Simulation summary

Task: estimate the HSE12s result for Sr2Mg6Zn3 (10-10) (space group P-62m) (t_film = 14.7 Å).
Answer: calculated band gap 0.0 eV

Task: estimate the BEEF-vdW result for the (110) surface of MnFe2F8 (space group I-42m) (10.0 Å film) (remark: not the ground state; doubtful: the result may owe much to the strain of another method's geometry).
Answer: calculated band gap 0.0 eV

Q: What does r²SCAN give for ordered AlP0.8As0.2 (010) (space group Cm) (t_film = 3.9 Å)?
A: The calculated band gap is 2.6 eV.

Task: estimate the vdW-DF3-opt2 result for Ir3Zn (100) (space group I4/mmm) (t_film = 3.8 Å).
Answer: calculated band gap 0.0 eV

Q: What does HISS give for La4CoBi2 (100) (space group I4/mmm) (t_film = 5.0 Å)?
A: The calculated band gap is 0.0 eV.

Task: estimate the r²SCAN+rVV10 result for Mg2Zn2S3Te (space group Cm).
Answer: calculated band gap 1.8 eV

Task: estimate the HSE06 result for LaNi2Ga (space group R-3m).
Answer: calculated band gap 0.0 eV

Q: What does evGW0@PBEsol give for TiSnO4 (space group I41md)?
A: The calculated band gap is 4.0 eV.

Q: What does TM give for Zr3NbSe8 (space group R-3m)?
A: The calculated band gap is 0.0 eV.

Task: estimate the HISS result for Sr3Pd2Ge4 (001) (space group C2/m) (t_film = 17.5 Å).
Answer: calculated band gap 0.0 eV

Q: What does r²SCAN+rVV10 give for CrCo3Te4Br4 (space group P1) (remark: doubtful)?
A: The calculated band gap is 0.3 eV.

Q: What does rMS-RPBEl give for LaSi (space group Cmcm)?
A: The calculated band gap is 0.0 eV.
As measured, LaSi (Pnma) has a band gap of 0 eV (a metal, no gap).

Q: What does LDA give for Ga2BiSb (space group P-4m2)?
A: The calculated band gap is 0.0 eV.

Task: estimate the r²SCAN result for Sc6GeSe2S3 (010) (space group C2/m) (t_film = 16.8 Å).
Answer: calculated band gap 0.0 eV

Task: estimate the HSE06 result for a (110) thin film of MgYAuAg (with a thickness of about 7 Å).
Answer: calculated band gap 0.0 eV

Q: What does rev-vdW-DF2 give for Nb6SnWS16 (space group Pm)?
A: The calculated band gap is 0.0 eV.